First-principles data

AgIn$_4$AlSe$_8$ in P$\bar{4}$2m; r2SCAN+rVV10; E$_f$: -0.7 eV per atom
HfP (hafnium phosphide) in P$\bar{6}$m2, (11$\bar{2}$0)-oriented surface; r2SCAN+rVV10; surface energy γ: 2.0 J m-2
Ag7MgCd4Ge4S16 in P1; r2SCANh; cell volume per atom: 23 A^3/atom
baddeleyite-type NbON in P21/c; HSE06; calculated minimum direct energy gap: 2.86 eV; calculated band gap with SOC: 2.74 eV [experiment: NbON (P21/c): band gap 2.1 eV (film), optical gap 2.1 eV (at an unstated temperature, on a film)]
W$_3$Ge$_4$ in I4/mmm; r²SCAN; theoretical density: 13.22 g cm⁻³; formation energy with respect to competing phases: 118 meV per atom; cohesive energy: 5.51 eV per atom; DOS at the Fermi level: 0.19 per eV per atom
RbK2ScV2O8 in P-3m1; r²SCAN; shear modulus μ: 37 GPa; Young's modulus: 91 GPa
Zr$_4$O in R$\bar{3}$, (11$\bar{2}$3)-oriented surface; r2SCAN+rVV10; surface energy γ: 2.1 J m-2
Ag$_2$BeSiS$_4$ in I$\bar{4}$; HSE06 with spin-orbit coupling where it matters, averaged at 300 K, over all directions; average hole effective mass (HSE06): 1.17 m0
NbS$_2$Br$_2$ in C2/m, (001)-oriented surface; r2SCAN+rVV10; ionization potential (IP): 5.8 eV
Cu2Sb-type manganese aluminum germanide in P4/nmm; r²SCAN; cell volume per atom: 15 A^3/atom [experiment: volume 15.15 Å³/atom (diffraction)]
CuAlP$_2$S$_6$ in R3; r²SCAN; bulk modulus B$_0$: 28 GPa
Cu$_{16}$Zn$_8$Sn$_7$MoS$_{32}$ in Cm; r2SCANh (remark: the magnetic order is undecided); net spin moment: 0.0 μB/atom
YZrGa in I4/mmm, (001)-oriented surface; RPBE; O adsorption energy (RPBE): -1.75 eV
YAlSe$_3$ in Pm, (201)-oriented surface; r2SCAN+rVV10 (remark: perhaps lowered by a distortion); surface energy γ: 0.5 J m-2
Ru$_4$Al$_3$B$_2$ in P4/mmm, (100)-oriented surface; r²SCAN (remark: on (100), O next to Al and Ru, H to Ru); final-state energy for H$_2$O dissociation onto adjacent sites (r2SCAN): -1.51 eV
ScZr$_3$Sb$_2$ in P4mm; r²SCAN; theoretical density: 6.79 g cm⁻³; formation energy with respect to competing phases: 10 meV per atom; cohesive energy: 5.15 eV per atom; DOS at the Fermi level: 0.65 per eV per atom
tetragonal dimolybdenum boride, (001)-oriented surface; r²SCAN; work function φ: 5.0 eV
NbV$_3$C$_2$ in Imma, (110)-oriented surface; r²SCAN; surface energy γ: 2.7 J m-2
NaSr$_5$Ge$_5$N$_2$ in Pmmn; r²SCAN; cell volume per atom: 25 A^3/atom
ZrNbAl6 in P4/mmm; r2SCAN+rVV10; bulk modulus B$_0$: 123 GPa
Cu$_2$CdGeTe$_4$ in I$\bar{4}$2m, interstitial hydrogen; the study of a defect (r2SCAN+rVV10, against HSE06's band edges); defect formation energy at mid-gap under the most favorable growth conditions: 1.74 eV
ScInO$_3$ in R$\bar{3}$, carriers: holes; HSE06 with spin-orbit coupling where it matters, averaged at 300 K, over all directions; average hole effective mass (HSE06): 2.29 m0
Th$_2$Cu$_7$Ga$_3$ in P2/m; r²SCAN; net spin moment: 0.0 μB/atom
HfCo$_3$Si$_2$ in C2/m; r²SCAN; maximum on-site magnetic moment: 0.90 μB; magnetisation μ$_{0M}$: 0.00 T; absolute value of the spin polarization at E$_F$: 0.00 %; ferromagnetic stabilization energy relative to the lowest competing magnetic order: -7 meV per magnetic atom